DFT results

In experiments on Zr2CS (P63/mmc), the resistivity is 176 μΩ cm (211 MAX phase, hexagonal, ceramic, 99.2% dense, 293.15 K, four-probe). Zr2CS MAX phase in P63/mmc was studied in GGA-PBEsol, where its ρ(300 K) equals 13.1 uOhm cm.
Within r²SCAN, Ga2CdTe4 in P-42m is found to have a lowest optical phonon frequency at Γ (imaginary shown as negative) of 47.45 cm⁻¹.
Within HSE, CuBeP in F-43m is found to have a calculated band gap of 1.41 eV.
Within GGA-PBEsol, Nb5Ta2Ti in I4/mmm is found to have a lowest optical phonon frequency at Γ (imaginary shown as negative) of 96.28 cm⁻¹, a phonon resistivity ρ_ph perpendicular to c at T = 300 K of 25.88 uOhm cm, a phonon-limited resistivity along the c axis at 300 K of 26.31 uOhm cm, a λ_e-ph of 1.244 and an electron mean free path at 300 K of 2.103 nm.
Be4CdTe5 in I-4m2 (-1.6% uniaxial strain along [001]) was studied in HISS, where its atomic volume equals 24.3 Å³/atom.
Within HISS, NbGaO4 in I-4 is found to have a calculated band gap of 7.36 eV.
Within GGA-PBEsol, AgSrBa in I4mm (remark: doubtful) is found to have an average v_F of 3.490 10⁵ m/s.
Cd2GeSiAs2P2 in C2 was studied in r²SCAN, where its atomic volume equals 23.2 Å³/atom.